Computed values

Formula; Symmetry; Case; lab value; Functional; BSE refractive index at 589 nm
GaAl2N3; Imm2; -; GaAl2N3 (alloy, P63mc): refractive index 2.174 (film, in the basal plane, prism coupling at 632.8 nm); HSE06+BSE; 2.326
Na₂KCsS₂; #99; -; -; HSE06+BSE; 2.237
GaAlAg₂O₄; #187; 2/2 superlattice; -; HSE06+BSE; 2.489
Y₄Ca₂SO₇; #160; keeping the Ca₂In₄SO₇ lattice; -; G0W0+BSE; 1.996
AlSbO4; Cmmm; on the lattice of AlAsO4; -; HSE06+BSE; 1.853
zincblende BP; #216; -2.4% [001] uniaxial strain; unstrained BP (zincblende, F-43m): refractive index 3.1 (300 K); HSE06+BSE; 3.221
Sc2ZnSnO6; R3; -2% uniaxial strain along [0001]; -; G0W0+BSE; 2.117
SrGa2SiN4; I-42m; on the lattice of CaGa2SiN4; -; HSE06+BSE; 2.433
AlSiCN; P3m1; +3% biaxial strain in the (11-20) plane, other dimensions held; -; HSE06+BSE; 2.578
ZnMg₅O₆; #157; -; -; HSE06+BSE; 1.807
Hf₂PbSrO₆; #44; keeping the BaPbHf₂O₆ lattice; -; HSE06+BSE; 2.380
ilmenite-type MgSnO3; R-3; -; -; HSE06+BSE; 1.992
AlAgO₂; #194; applied [112̄0]–[0001] shear of +1.12%; -; HSE06+BSE; 2.480
Al₂InP₃; #156; biaxial ε∥ = +0.5%, (0001) plane; -; HSE06+BSE; 3.314
ordered BeS₀.₅Se₀.₅; #115; -; -; G0W0+BSE; 2.400
Al₂BiLaO₆; #44; -3% [100] uniaxial strain; -; HSE06+BSE; 2.357
Mg₂PH; #166; -; -; HSE06+BSE; 2.665
Zn₂CdMg₅O₈; #123; under an applied pressure of 2.5 GPa; -; G0W0+BSE; 1.938
Zn₅MgO₆; #164; -0.5% [0001] uniaxial strain; -; HSE06+BSE; 2.096
AlGa2N3; Imm2; -; -; G0W0+BSE; 2.291
N₂H₈AtCl; #216; under an applied pressure of 1.5 GPa; -; HSE06+BSE; 1.989
beta-Y2Si2O7; C2/m; +1% biaxial strain in the (001) plane; unstrained Y2Si2O7 (phase not stated): refractive index 1.738 (at 589 nm, middle principal value); HSE06+BSE; 1.850
A-type Y₂O₃; -; +0.75% [11̄00] uniaxial strain; unstrained Y2O3 (cubic, Ia-3): refractive index 1.93 (at 589 nm); HSE06+BSE; 2.171
LiNbO3-type SnZnO₃; #161; -; -; HSE06+BSE; 2.124